DFT results

[r2SCAN meta-GGA] Ir2Ga2Sn in P-3m1: mean atomic volume = 17 Å³/atom
[vdW-DF3-opt2] ordered Ti0.25Zr0.75Co in #47: mean atomic volume = 15 Å³/atom
[AM05] δ-AuSn in #194: mean atomic volume = 23 Å³/atom; vs observed: volume 22.35 Å³/atom (diffraction)
[MACE-MPA-0 (machine-learned potential)] TiVO4 in Pmmm: mean atomic volume = 11 Å³/atom
[HSEsol] TaRuCoAl in #47: mean atomic volume = 14 Å³/atom
[MACE-MPA-0 (machine-learned potential)] Fe2CrCSn in #123, -2% equibiaxial strain in (001): mean atomic volume = 12 Å³/atom
[HSE06 hybrid DFT] K4Cd4As2BiSb in #107, -3.6% equibiaxial strain in (110): mean atomic volume = 29 Å³/atom
[HSE06+D3(BJ)] 2H-niobium disulfide: mean atomic volume = 18 Å³/atom
[DFT-LDA] Ru2As3Bi in #6: mean atomic volume = 18 Å³/atom
[HSE06+D3(BJ)] C8H5ClN4 in #2, external pressure of 3 GPa (remark: doubtful: the cell isn't fully relaxed): mean atomic volume = 9 Å³/atom; vs observed: C8H5ClN4 (P-1) at ambient pressure: volume 11.48 Å³/atom (187 K, diffraction)
[r2SCAN meta-GGA] Ti2MoGe6 in #21, -1% equibiaxial strain in (001): mean atomic volume = 15 Å³/atom
[Stillinger-Weber (force field)] CdHgS2 in Pna21, -0.75% biaxial strain in the (001) plane: mean atomic volume = 25 Å³/atom
[rev-vdW-DF2] PtSSe in #186: mean atomic volume = 20 Å³/atom
[DFT (PBEsol)] Ni2Mo3O8 in #186, -1% uniaxial deformation along [0001] (remark: doubtful: a label or description may not fit the structure that was computed): mean atomic volume = 11 Å³/atom
[DFT (PBEsol)] FeAu8 in #139: mean atomic volume = 17 Å³/atom
[DFT (PBEsol)] ZrAl3-type MnPd3, +2% equibiaxial strain in (100): mean atomic volume = 15 Å³/atom; vs observed: unstrained MnPd3 (I4/mmm): volume 14.83 Å³/atom (diffraction)
[HSE06 hybrid DFT] PbSiGe2 in #25, +1.5% equibiaxial strain in (001): mean atomic volume = 27 Å³/atom
[r2SCAN meta-GGA] Co2ZrSi2 in #139, -1.5% equibiaxial strain in (100): mean atomic volume = 13 Å³/atom
[HSE06 hybrid DFT] SrAu2Ga2 in #129, external pressure of 1 GPa: mean atomic volume = 21 Å³/atom
[HSE06+D3(BJ)] C2H6Cl5TaTe in Cmc21, at 2 GPa: mean atomic volume = 15 Å³/atom; vs observed: C2H6Cl5TaTe (Cmc21) at ambient pressure: volume 17.25 Å³/atom (100 K, diffraction)
[MEAM (force field)] VPd3 in #194, +1.5% equibiaxial strain in (0001): mean atomic volume = 15 Å³/atom; vs observed: unstrained VPd3 (I4/mmm): volume 14.34 Å³/atom (diffraction)
[PET-OMat-S (machine-learned potential)] Ba2CoZnN2 in Pmmm: mean atomic volume = 20 Å³/atom
[SevenNet-0 (machine-learned potential)] SrMnSi in #129: mean atomic volume = 26 Å³/atom
[DFT (PBEsol)] LaGaSn in #191: mean atomic volume = 26 Å³/atom
[r2SCAN meta-GGA] LiNbIrGa in #216: mean atomic volume = 14 Å³/atom
[r2SCAN+D3(BJ)] C3H3IO2 in #64, external pressure of 2 GPa: mean atomic volume = 12 Å³/atom; vs observed: C3H3IO2 (Cmce) at ambient pressure: volume 13.97 Å³/atom (213 K, diffraction)
[r2SCAN meta-GGA] CSi3 in P3m1: mean atomic volume = 15 Å³/atom
[r2SCAN meta-GGA] defect pyrochlore sodium tantalate: mean atomic volume = 14 Å³/atom; vs observed: NaTaO3 (Pnma): volume 12.54 Å³/atom (diffraction)
[DFT (PBEsol)] Rh3Zn in Imm2: mean atomic volume = 13 Å³/atom
[PET-OMat-S (machine-learned potential)] Hf6RuTeSe in #174: mean atomic volume = 20 Å³/atom
[r2SCAN+rVV10] C14H24Ge2 in C2/m: mean atomic volume = 10 Å³/atom
[rVV10] KrF3 in #14, external pressure of 0.5 GPa: mean atomic volume = 16 Å³/atom